Simulation summary

Compound, Symmetry, System, measured, Theory, Remark, Result
LuMgNO, P4/mmm, +2% biaxial strain in the (110) plane, -, r2SCAN meta-GGA, doubtful, static permittivity 124
Fe6ZnGe, P4/mmm, +1.6% biaxial strain in the (001) plane, -, r2SCAN meta-GGA, -, net moment 1.9 μB/atom
Co2Ni2GePb, P4mm, -, -, SOGGA, -, volume 13 Å³/atom
Cs2ZnCl2F3, Cmmm, -, -, DFT (PBEsol), -, bulk modulus 30 GPa
ordered Sn0.25Si0.75O2, P3, -, -, HSE06 hybrid DFT, -, volume 18 Å³/atom
PtAl5, P-3m1, -, -, PET-OMat-S (machine-learned potential), -, elastic constant C44 29.11 GPa; Poisson's ratio (Hill average) 0.397; longitudinal speed of sound in a polycrystal 4.572 km/s; transverse speed of sound in a polycrystal 1.890 km/s; elastic Debye temperature 252.0 K
ZnMg3SeS3, Pmm2, -, -, DFT (PBEsol), -, highest zone-centre vibration of the computed cell 350.5 cm⁻¹
MoPdNi2Ge2, P4mm, -0.5% uniaxial strain along [001], -, SevenNet-l3i5 (machine-learned potential), without LO-TO splitting, top optical phonon 280 cm-1
CaY2F8, C2/m, -, -, HSE06 hybrid DFT, -, computed band gap 9.2 eV
Mg2CdHgZn2Te6, P2, -2.4% biaxial strain in the (001) plane, -, DFT (PBEsol), -, volume 28 Å³/atom
YNbS4, I41/a, -, -, DFT (PBEsol), doubtful: the cell is unstable against strain in DFT, elastic constant C11 103.0 GPa; elastic constant C12 71.79 GPa; elastic constant C13 47.30 GPa; elastic constant C33 90.03 GPa; elastic constant C44 2.24 GPa
SrCaBi2O6, R3, -1.5% biaxial strain in the (10-10) plane, -, HLE16, -, mean electronic relative permittivity 4.246; long-wavelength refractive index (mean over directions) 2.061
WNi4Al3, I4/mmm, -, -, r²SCAN+rVV10, -, density of states within about 0.2 eV of the Fermi level 0.499 states/eV per atom
Cd4SSe3, Pmn21, at 1.5 GPa, -, Stillinger-Weber (force field), -, volume 26 Å³/atom
TiV3C4, Pmm2, -, -, DFT (PBEsol), -, volume 12 Å³/atom
BaSrIr2Ge6, Amm2, -, -, DFT (PBEsol), -, bulk modulus 94 GPa
Ru2GeGa, P4/mmm, -, -, PET-OMat-S (machine-learned potential), -, energy of formation -0.3 eV/atom
AgPtCuAl, Pmmm, -, -, vdW-DF-cx, -, volume 14 Å³/atom
chalcopyrite CdGeP2, I-42d, -, Debye temperature 340 K (chalcopyrite), PET-OMAD-S (machine-learned potential), -, elastic constant C44 42.91 GPa; highest zone-centre vibration of the computed cell 372.8 cm⁻¹; Poisson's ratio (Hill average) 0.299; longitudinal speed of sound in a polycrystal 5.005 km/s; transverse speed of sound in a polycrystal 2.679 km/s; elastic Debye temperature 317.4 K
Na4Li2PSb, Amm2, -, -, HSE12s, -, computed band gap 1.2 eV
TiSnPtSe6, Cm, -, -, MACE-MPA-0+D3(BJ) (machine-learned potential), without LO-TO splitting, top optical phonon 237 cm-1
ordered Ta0.25Nb0.75Mo, Pmmm, -, -, HSE06 hybrid DFT, -, density of states within about 0.2 eV of the Fermi level 0.535 states/eV per atom; shear modulus (Hill average) 75.48 GPa; Young's modulus (Hill average) 204.8 GPa; Poisson's ratio (Hill average) 0.357; longitudinal speed of sound in a polycrystal 5.650 km/s; transverse speed of sound in a polycrystal 2.665 km/s
CuAuCdSiTe4, I-4, -, -, PET-OMAD-S (machine-learned potential), -, transverse speed of sound in a polycrystal 1.607 km/s; elastic Debye temperature 175.5 K
InPd5As, P4/mmm, -, -, r2SCAN meta-GGA, without LO-TO splitting, top optical phonon 232 cm-1
MgS, P4/nmm, -, MgS (Fm-3m): volume 17.61 Å³/atom (diffraction), rev-vdW-DF2, -, volume 20 Å³/atom
Mg2Cd3Se3Te2, R3m, -2.4% uniaxial strain along [0001], -, r2SCAN meta-GGA, -, computed band gap 0.9 eV
wurtzite Si0.5Ge0.5, -, -, "Si0.5Ge0.5 (diamond-type random alloy, Fd-3m): highest zone-centre phonon 490 cm⁻¹ (film, 300 K, Raman scattering)", DFT-LDA, without LO-TO splitting, top optical phonon 410 cm-1
Na2YInO4, P2/m, -, -, DFT (PBEsol), -, lowest optical phonon at the zone centre (negative if imaginary) 106.1 cm⁻¹; mean electronic relative permittivity 3.836; long-wavelength refractive index (mean over directions) 1.958
VAu3, P4/mmm, -, -, DFT (PBEsol), not the ground state; doubtful, "resistivity times mean free path, ρλ (mean over directions) 8.115 10⁻¹⁶ Ω m²; resistivity times mean free path, ρλ (in the basal plane) 6.851 10⁻¹⁶ Ω m²; resistivity times mean free path, ρλ (along c) 12.86 10⁻¹⁶ Ω m²; Poisson's ratio (Hill average) 0.386; longitudinal speed of sound in a polycrystal 3.821 km/s; transverse speed of sound in a polycrystal 1.649 km/s"
L12 TiPt3, Pm-3m, at 8 GPa, -, PBEsol+DMFT, -, largest lasting moment of a d shell in the paramagnet 0.101 μB; largest instantaneous moment of a d shell 1.555 μB; mass enhancement of the quasiparticles 1.073
Cs2KRbAu4Se4, Imm2, -2% uniaxial strain along [100], -, r2SCAN meta-GGA, -, lattice constant a 6.854 Å; lattice constant b 13.75 Å; lattice constant c 8.631 Å; density 6.101 g/cm³; mean distance to the nearest neighbour 2.783 Å; shortest distance from Se to its first shell of neighbours 2.433 Å
Zn3PI3, Pm, -3.6% uniaxial strain along [100], -, PET-OMat-S (machine-learned potential), -, volume 30 Å³/atom